{"compound": "CaGeN2", "space_group": "I-42d", "method": "HSE06", "average volume per atom [Å^3/atom]": 13.2}
{"compound": "MgRuO4", "space_group": "P2/c", "system": "bands: r2scan, kelvin: 600", "method": "r²SCAN+DMFT on the frontier bands at 600 K, paramagnetic", "PM-phase bandgap E_g with the frontier bands treated in DMFT [eV]": 1.5, "long-time local moment m_z (frontier-band DMFT, PM phase) [μB]": 2}
{"compound": "indium(III) sulfide", "space_group": "R-3c", "system": "temperature: 300, bands: hse06, carriers: holes, doping: 19", "method": "perturbation theory (r²SCAN)", "high-frequency dielectric constant ε_∞ used in the AMSET calculation": 7.9}
{"compound": "Rb2Bi2O5", "space_group": "P4/mmm", "method": "G0W0@r²SCAN", "G0W0 electron lifetime at 2 eV [fs]": 2.5, "single-shot GW inelastic MFP of excited electrons at 2 eV [nm]": 1.74, "single-shot GW inelastic MFP of excited electrons at 5 eV [nm]": 1.7, "τ_h at 2 eV (G₀W₀) [fs]": 5.3, "G0W0 hole inelastic mean free path at 2 eV [nm]": 0.6}
{"compound": "TlPaO3", "space_group": "Pm-3m", "system": "(110) surface", "method": "r2SCAN", "specific surface energy [J m⁻²]": 0.95}
{"compound": "Mg3Al2Se6", "space_group": "R3", "method": "r²SCAN+rVV10", "formation energy per atom [eV atom⁻¹]": -1.22}
{"compound": "Sc2Ni2Sn", "space_group": "P4/mbm", "method": "linear response in r²SCAN", "e-ph coupling parameter λ from the r²SCAN meta-GGA": 0.44}
{"compound": "MgGaAlTe4", "space_group": "I-4", "method": "r²SCAN+rVV10", "net magnetization [μB per atom]": 0.00}
{"compound": "GaAlSb2", "space_group": "R3m", "method": "DD-RSH-CAM with spin-orbit coupling", "calculated E_g^dir − E_g (DD-RSH-CAM) [eV]": 0.00}
{"compound": "In3Se2S2", "space_group": "C2/m", "method": "PBEsol", "mass per unit volume [g/cc]": 5.76, "formation energy with respect to competing phases [meV atom⁻¹]": 13, "electronic DOS g(E_F) [per eV per atom]": 0.18}
{"compound": "FeCo3Al2", "space_group": "P4/mmm", "method": "r²SCAN, with independent particles", "extinction coefficient κ of the film at a wavelength of 365 nm": 2.59, "thin-film refractive index (n) at λ = 365 nm": 2.19}
{"compound": "cubic perovskite barium zirconate", "method": "HSEsol", "average volume per atom [Å^3/atom]": 14.4, "lab value": "volume = 14.73 Å³/atom (diffraction)"}
{"compound": "Lu2Mn2O7", "space_group": "Fd-3m", "method": "r2SCAN", "formation energy per atom [eV atom⁻¹]": -2.93}
{"compound": "Er6C3Te2", "space_group": "P-3m1", "method": "r2SCAN", "minimum over directions of the r2SCAN phonon-limited resistivity ρ at 300 K [micro-ohm cm]": 69.68, "r2SCAN electrical resistivity anisotropy ratio (max/min)": 6.74, "phonon contribution to the resistivity at 77 K (Ziman formula, r2SCAN meta-GGA) [micro-ohm cm]": 14.50, "phonon-limited temperature coefficient of resistivity α (r2SCAN, 300 K) [% per K]": 0.386, "Drude scattering time τ at 300 K [fs]": 16.2, "r2SCAN plasma frequency [eV]": 1.76}
{"compound": "Ba6ZrS8", "space_group": "Fm-3m", "method": "HSE06", "net magnetization [μB per atom]": 0.00}
{"compound": "ZnAlCrO4", "space_group": "P4122", "method": "r²SCAN+U", "formation energy per atom [eV atom⁻¹]": -2.62}
{"compound": "GaCrTeO6", "space_group": "P42nm", "system": "gap: HSE06, wavelength: 589, thickness: 500", "method": "r²SCAN+U with independent particles and HSE06's gap, at 589 nm", "index of refraction at λ = 589 nm (if hν is below the direct bandgap)": 2.07, "optical birefringence at λ = 589 nm (provided ħω is below the direct bandgap)": 0.127}
{"compound": "Lu3PtAl3Ge2", "space_group": "P-62m", "method": "r²SCAN+rVV10", "mass per unit volume [g/cc]": 9.45, "formation energy with respect to competing phases [meV atom⁻¹]": -37, "energy of cohesion [eV atom⁻¹]": 5.31, "electronic DOS g(E_F) [per eV per atom]": 0.38}
{"compound": "PaCl4F", "space_group": "I4/m", "method": "r²SCAN+rVV10", "net magnetization [μB per atom]": 0.00}
{"compound": "Ba2AgInO4", "space_group": "P4/mbm", "system": "temperature: 600, bands: hse06, carriers: holes, doping: 19", "method": "phonons at Γ and the response to a field (r²SCAN)", "static dielectric constant ε_s (AMSET input)": 18.6, "effective polar optical phonon energy [meV]": 38}
{"compound": "Ba3In4O9", "space_group": "R32", "method": "AMSET without the carriers' screening of phonons (r²SCAN's bands fitted to HSE06's, with spin-orbit coupling)", "hole mobility at 600 K (AMSET) [cm2/V·s]": 1, "maximum p-type power factor at 600 K from AMSET [μW/(cm K²)]": 3.2, "p-type Seebeck coefficient S (10¹⁹ cm⁻³, 600 K, AMSET) [μV/K]": 596, "peak p-type ZT at 600 K with an assumed lattice thermal conductivity": 0.18, "hole drift mobility along the second-best axis at T = 600 K from AMSET [cm2/V·s]": 1, "intrinsic hole–polar-phonon scattering rate at 600 K [per ps]": 871.6}
{"compound": "ordered ZnSe0.5S0.5", "space_group": "P3m1", "method": "Slack's formula on r²SCAN+rVV10's elastic constants", "κ_lat at 300 K from Slack's equation [W m⁻¹ K⁻¹]": 5.84}
{"compound": "BaSrTa2O7", "space_group": "Immm", "system": "(001) surface", "method": "r2SCAN", "specific surface energy [J m⁻²]": 0.68}
{"compound": "B1 lead(II) sulfide", "method": "r²SCAN+rVV10", "mass per unit volume [g/cc]": 7.58, "energy of cohesion [eV atom⁻¹]": 3.76, "lab value": "density = 7.5 g/cm³ (300 K), cohesive energy = 574.2 kJ/mol (298 K)"}
{"compound": "Ca2Ni3O8", "space_group": "C2/m", "method": "r2SCAN", "Debye velocity v_D [km/s]": 4.11, "max. P-wave velocity V_P over all directions [km/s]": 7.75, "speed of the slowest acoustic mode in its slowest direction [km/s]": 2.59, "longitudinal acoustic impedance of the polycrystalline aggregate [MRayl]": 31.8, "minimum lattice thermal conductivity at 300 K (Cahill model) [W m⁻¹ K⁻¹]": 1.29}
{"compound": "SrCu2GeS4", "space_group": "P3221", "system": "(01-12) surface", "method": "r2SCAN", "IP [eV]": 5.26}
{"compound": "Cu2ZnSiTe2S2", "space_group": "C2", "method": "r2SCAN", "formation energy per atom [eV atom⁻¹]": -0.41}
{"compound": "Pr2Cu5Al5", "space_group": "Pmmm", "method": "r2SCAN", "K_0 [GPa]": 100}
{"compound": "Ba3Y4O9", "space_group": "R3", "method": "r2SCAN", "average volume per atom [Å^3/atom]": 17.0}
{"compound": "RaSr3Ti4O12", "space_group": "P4/mmm", "method": "r²SCANh", "calculated bandgap [eV]": 3.06}
{"compound": "Na2CdGe2S6", "space_group": "Cc", "system": "wavelength: 355, thickness: 2000, diameter: 80, bias: 5, gap: HSE06, bands: semilocal, hole mobility: 2", "method": "a device simulation on DFT inputs", "remark": "with an input set by hand", "hole mobility in the photodiode [cm2/V·s]": 2.0}
{"compound": "ZrGe2O6", "space_group": "Pbcn", "method": "r2SCAN", "mass per unit volume [g/cc]": 6.15, "formation energy with respect to competing phases [meV atom⁻¹]": 30, "energy of cohesion [eV atom⁻¹]": 5.80}